DFT results

Sr2Ir2CuSi3 (Amm2), (010) surface, 6.3 Å film / GGA-PBEsol / work function φ: 3.71 eV
monoclinic Ti$_6$CN$_3$ (P2$_1$/m, monoclinic) / SCAN+rVV10 (remark: doubtful: it includes the strain energy of another functional's geometry) / formation energy from the elements: -1.48 eV/atom
rhombohedral Y$_5$C (R$\bar{3}$m, rhombohedral), substitutional N impurity at the C site (NC), 1 in 4 / GGA-PBEsol / D(E) averaged from about 0.4 eV below to about 0.4 eV above E$_F$: 1.139 states/eV per atom
trigonal BiLa$_3$Se$_2$ (P$\bar{3}$m1, trigonal), substitutional Te impurity at the Se site (TeSe), 1 in 8 / PET-OMAD-S (machine-learned potential) / substitutional energy: 0.99 eV
tetragonal Rh$_5$FeSc$_2$B$_2$ (P4/mbm, tetragonal), substitutional Co impurity at the Rh site (CoRh) (14-fold site), 1 in 20 / r²SCAN / D(E) averaged from about 0.4 eV below to about 0.4 eV above E$_F$: 0.331 states/eV per atom / electron spin polarization in an energy window around E$_F$: -11.02 % / total spin moment m$_s$ of the cell: 18.67 μ_B / largest local magnetic moment (spin contribution): 3.388 μ_B
InVO4 (I41/a) / GGA-PBEsol / volume: 10.9 Å3/atom [expt.: InVO4 (Cmcm): volume = 13.53 Å³/atom (diffraction)]
rhombohedral Ag$_5$Pt$_3$ (R$\bar{3}$m, rhombohedral), neutral vacant Pt site (VPt), 32-atom cell, Pt-rich / r²SCAN / formation energy: 1.50 eV
orthorhombic Cu$_4$LaCa$_2$Si$_4$ (Immm, orthorhombic), neutral antisite Cu on the Si sublattice (CuSi) (3-fold site), 33-atom cell / r²SCAN / D(E) averaged from about 0.4 eV below to about 0.4 eV above E$_F$: 0.412 states/eV per atom
tetragonal PdPtZr$_6$ (I4/mmm, tetragonal), (100) facet, 11.7 Å film / DFT-LDA / D(E) averaged from about 0.2 eV below to about 0.2 eV above E$_F$: 0.957 states/eV per atom
tetragonal Ti$_2$Sr$_2$O$_5$ (P4/mmm, tetragonal), neutral native Sr interstitial (Sr$_{i}$), 36-atom cell, from the pure elements / PET-MAD-S 1.6 (machine-learned potential) / formation energy: 7.82 eV
orthorhombic Zn$_6$Cu$_5$Pd (Cmmm, orthorhombic) / GGA-PBEsol / softest optical mode frequency at q = 0 (negative if unstable): 89.17 cm^-1
YCu3P2 (P-1), neutral P vacancy (5-fold site), 24-atom cell / HSE12s / D(E) averaged from about 0.4 eV below to about 0.4 eV above E$_F$: 0.193 states/eV per atom
cubic Fe$_2$MnSi (Fm$\bar{3}$m, cubic), substitutional Ru impurity at the Fe site (RuFe), 1 in 16 / GGA-PBEsol / D(E) averaged from about 0.4 eV below to about 0.4 eV above E$_F$: 0.795 states/eV per atom / electron spin polarization in an energy window around E$_F$: 83.30 % / total spin moment m$_s$ of the cell: 24.01 μ_B / largest local magnetic moment (spin contribution): 2.420 μ_B
rhombohedral Co$_9$WNb$_2$ (R3m, rhombohedral), neutral vacant Co site (VCo) (site 3 of 3), 36-atom cell, from the pure elements / GGA-PBEsol / formation energy: 2.12 eV
tetragonal Tl$_2$BeSiTe$_4$ (I$\bar{4}$2m, tetragonal) / r2SCAN+SOC / calculated lowest direct band-gap energy E$_{dir}$: 0.588 eV
orthorhombic Sn$_3$Ru$_2$Fe (Imma, orthorhombic) / PET-OMat-S (machine-learned potential) / volume: 19.6 Å3/atom
monoclinic Zn$_6$CuRuCaSr (Cm, monoclinic) / MS-B86bl (remark: doubtful: it includes the strain energy of another functional's geometry) / formation energy from the elements: -0.11 eV/atom
Sn3Ge2Si (Pmm2), P substituting for Si (site 1 of 2), 1 in 4 / SCAN+rVV10 (remark: doubtful: it includes the strain energy of another functional's geometry) / substitutional energy: 0.16 eV
rhombohedral GaInPAs (R3m, rhombohedral), neutral vacant Ga site (VGa) (site 4 of 4), 48-atom cell / GGA-PBEsol (remark: doubtful) / total spin moment m$_s$ of the cell: 0.346 μ_B / largest local magnetic moment (spin contribution): 0.046 μ_B
cubic strontium nitride fluoride (Sr$_2$NF) (Fd$\bar{3}$m, cubic), (001) facet, 10.6 Å film / GGA-PBEsol / calculated lowest direct band-gap energy E$_{dir}$: 0.986 eV
monoclinic W$_2$O$_3$IBr$_3$ (Cm, monoclinic) / HSE / calculated energy gap: 0.00 eV
RhSbS$_3$, substitutional Sn impurity at the Rh site (SnRh) in a sheet, 1 in 8 / optB86b-vdW (remark: doubtful: it includes the strain energy of another functional's geometry) / substitutional energy: 0.29 eV
rhombohedral dilead trioxide (Pb$_2$O$_3$) (R$\bar{3}$, rhombohedral), (11$\bar{2}$0) facet, 5.8 Å film / HSE / calculated lowest direct band-gap energy E$_{dir}$: 2.303 eV
trigonal PtRh$_2$ (P$\bar{3}$m1, trigonal), substitutional Al impurity at the Pt site (AlPt), 1 in 9 / r²SCAN / D(E) averaged from about 0.4 eV below to about 0.4 eV above E$_F$: 1.303 states/eV per atom